Simulation summary

Within DFT-PBEsol, V₃MoS₅Se₃ (P3m1) is found to have a computed band gap of 0.0 eV. Within DFT-r2SCAN, BaCu₂GeS₃Se (P1) ((100) in-plane biaxial strain of +1%) is found to have a longest center-to-vertex distance in the S coordination polyhedron of 2.502 angstrom and an out-of-plane strain ε_⊥ for the (100) orientation of -0.813 %. Within revPBE0, HgCd3Se2Te2 (Cmm2) is found to have a computed band gap of 1.6 eV. Within SCAN+rVV10, Ga5P3Se3 (Pmm2) is found to have an E_f of -0.5 eV/atom. Within SOGGA, HfAuZn2 (Immm) is found to have a density of states N(E) averaged over approximately E_F ± 0.4 eV of 0.471 states/eV per atom. Ca₂Ga₂O₅ (Ima2) was studied in DFT-HSE06, where its computed band gap equals 4.0 eV. LaIrPt (P6̄m2) was studied in DFT-r2SCAN, where its density of states N(E) averaged over approximately E_F ± 0.2 eV equals 0.340 states/eV per atom, its Fermi-surface average of v_F equals 2.131 10⁵ m/s, its free-carrier plasma energy averaged over all directions equals 1.509 eV, its Drude plasma frequency for light polarized in the basal plane equals 1.458 eV, its c-axis Drude plasma frequency equals 1.606 eV and its bulk resistivity × MFP, directional mean equals 73.80 10⁻¹⁶ Ω m². V₅Al (Cmmm) (under an applied pressure of 10 GPa) was studied in DFT-PBEsol (remark: without LO-TO splitting), where its highest phonon wavenumber at q = 0 (without LO–TO splitting) equals 421 cm-1. Mg2YAg (F-43m) was studied in PET-OMAD-S (machine-learned potential), where its volume per atom equals 22 Å³ per atom. TiIr₇ (Fm3̄m) ((001) in-plane biaxial strain of -2%) was studied in r2SCAN+SOC, where its density of states N(E) averaged over approximately E_F ± 0.2 eV equals 0.613 states/eV per atom, its elastic strain energy equals 23.75 meV/atom and its average in-plane stress (tensile positive) equals -13.92 GPa. Within PET-OMat-S (machine-learned potential), Pd₂In₃ (P3̄m1) ((0001) in-plane biaxial strain of -2.4%) (remark: without LO-TO splitting) is found to have a highest phonon wavenumber at q = 0 (without LO–TO splitting) of 171 cm-1. 4H-germanium (P6₃/mmc) ((112̄0) in-plane biaxial strain of +3.6%) was studied in Tersoff (force field) (remark: without LO-TO splitting), where its highest phonon wavenumber at q = 0 (without LO–TO splitting) equals 320 cm-1. Experimentally, unstrained Ge (Fd-3m) has a highest zone-centre phonon of 301 cm⁻¹ (Raman spectroscopy).